C9H10O4 (P1): theory against experiment

Volume
- calculated, r2SCAN+rVV10: 8.53 Å³/atom
- measured: 9.19 Å³/atom (293 K, diffraction)